Simulation summary

Calculations on Cd1 Nb2 Ni3 Sn3 (space group Imm2) with DFT-r2SCAN yield a V/N of 18 Å3/atom.
Calculations on Hg1 Pt3 (space group I4/mmm) with DFT-r2SCAN yield a V/N of 16 Å3/atom.
Calculations on Gd2SnS5 (space group Pbam) with DFT-r2SCAN yield a V/N of 21 Å3/atom. Experimentally, Gd2SnS5 (Pbam) has a volume of 20.85 Å³/atom (293 K, diffraction).
Calculations on Ac7 Cl25 K4 (space group Pm) with HSEsol yield a V/N of 29 Å3/atom.
With DFT-PBE, we obtain for Nb1 O2 V1 (space group R-3m) a V/N of 11 Å3/atom.
With DFT-r2SCAN, we obtain for Co2 Fe1 Mn4 (space group I4/mmm) a V/N of 13 Å3/atom.
Calculations on F7 Li1 Mg1 V1 (space group P1) with r2SCAN+U yield a V/N of 11 Å3/atom.
Calculations on Cs2PdBr4 (space group P4/mmm) with optB86b-vdW yield a V/N of 41 Å3/atom.
Calculations on H1 Li1 Se1 (space group P61) with DFT-PBE yield a V/N of 23 Å3/atom.
With DFT-r2SCAN, we obtain for Au1 Lu1 P1 (space group P63/mmc) a V/N of 20 Å3/atom.
Calculations on Br1 Ho1 O1 (space group P4/ncc) with r2SCAN+rVV10 yield a V/N of 21 Å3/atom.
Calculations on Li6Mg3Bi4 (space group R3m) with DFT-r2SCAN yield a V/N of 24 Å3/atom.
Calculations on Ba1 Ni2 O6 Pt1 (space group P312) with PBE+U yield a V/N of 15 Å3/atom.
Calculations on La1 Li1 O4 Si1 (space group P21/c) with DFT-r2SCAN yield a V/N of 12 Å3/atom.
With r2SCAN+rVV10, we obtain for Co1 Cs1 O2 (space group Cmce) a V/N of 18 Å3/atom.
Calculations on Sr4Fe3MoO12 (space group C2/m) with r2SCAN+U yield a V/N of 12 Å3/atom.
Calculations on VReCl6 (space group P312) with DFT-HSE06 yield a V/N of 28 Å3/atom.
Calculations on B2 Fe1 Hf2 Ir5 (space group P4/mbm) with DFT-r2SCAN yield a V/N of 14 Å3/atom.
Calculations on Gd6PdAl2 (space group Immm) with DFT-r2SCAN yield a V/N of 28 Å3/atom.
With DFT-r2SCAN, we obtain for B3 Co3 Ti2 V1 (space group Amm2) a V/N of 10 Å3/atom.
Calculations on Cs3 Po1 S1 Tl1 (space group P-1) with optB86b-vdW yield a V/N of 43 Å3/atom.
Calculations on Ag1 C6 Li1 Mg2 (space group Cm) with DFT-r2SCAN yield a V/N of 15 Å3/atom.
Calculations on Cu2 Pd5 Pt1 (space group P4/nmm) with DFT-r2SCAN yield a V/N of 14 Å3/atom.
Calculations on F3 Mn1 (space group R-3m) with r2SCAN+U yield a V/N of 17 Å3/atom. Experimentally, F3 Mn1 (C2/c) has a volume of 12.55 Å³/atom (diffraction).
With DFT-r2SCAN, we obtain for BaAg2Te2 (space group I4/mmm) a V/N of 30 Å3/atom.
Calculations on RbCrF3 (space group P4/mbm) with r2SCAN+U yield a V/N of 15 Å3/atom.
With DFT-r2SCAN, we obtain for B1 Si1 V1 (space group Pmmm) a V/N of 10 Å3/atom.
Calculations on Al2 Pb1 Zr4 (space group Cmmm) with DFT-r2SCAN yield a V/N of 21 Å3/atom.
With DFT-HSE06, we obtain for N2 Se1 Th2 (space group P-3m1) a V/N of 20 Å3/atom.
Calculations on Ac1 Cl2 O2 Y1 (space group Imma) with DFT-r2SCAN yield a V/N of 20 Å3/atom.
With DFT-r2SCAN, we obtain for Mo1 O4 Zn1 (space group I-4) a V/N of 25 Å3/atom. Experimentally, Mo1 O4 Zn1 (P-1) has a volume of 14.27 Å³/atom (diffraction).
Calculations on MgMn4CoNi4 (space group P4/m) with DFT-r2SCAN yield a V/N of 12 Å3/atom.